Crystal	Space group	Case	Method	Cell volume per atom [Å³/atom]	experiment
rock-salt titanium carbide	-	-	PBEsol	9.9	volume 10.13 Å³/atom (diffraction)
MgTe	Fm-3m	+1.5% biaxial strain in the (001) plane	WC	26.5	unstrained MgTe (P63mc): volume 32.42 Å³/atom (diffraction)
Ba2NiCdC6	Fm-3m	-	MACE-MPA-0 (machine-learned potential)	16.4	-
hexagonal molybdenum phosphide (MoP)	No. 187	+1% (0001) biaxial strain	PBEsol	14.3	unstrained MoP (P-6m2): volume 14.35 Å³/atom (diffraction)
B5NP2As2	R3m	-	GFN1-xTB (tight binding)	11.3	-
orthorhombic TiNiAl₂	No. 26	+1% (100) biaxial strain	PET-MAD-S 1.6 (machine-learned potential)	14.4	-
rhombohedral PdCoOS	No. 160	-	WC	12.5	-
hexagonal W₃MoSe₈	No. 187	-	rev-vdW-DF2	20.6	-
monoclinic HfSn₂N₄	No. 11	5 GPa	PBE	15.9	-
orthorhombic HfZr₃O₈	No. 38	5 GPa	PET-MAD-S 1.6 (machine-learned potential)	11.0	-
rhombohedral yttrium orthoaluminate (YAlO₃)	No. 167	+1.5% (0001) biaxial strain	r²SCAN	10.3	unstrained YAlO3 (P63/mmc): volume 12.34 Å³/atom (diffraction)
Ti2VCN2	C2	Imm2 order	PBE	9.5	-
cadmoselite (cadmium selenide)	-	+1.5% [112̄0] uniaxial strain	MACE-MPA-0+D3(BJ) (machine-learned potential)	29.1	unstrained CdSe (P63mc): volume 28.05 Å³/atom (diffraction)
tetragonal STO (SrTiO₃)	No. 127	-	MACE-MPA-0 (machine-learned potential)	12.3	SrTiO3 (Pm-3m): volume 11.91 Å³/atom (diffraction)
1T-titanium ditelluride	No. 164	-	PBE+D3(BJ)	25.0	volume 26.76 Å³/atom (diffraction)
orthorhombic Ti₂VMoN₂	No. 44	+1% [010] uniaxial strain	LDA	11.5	-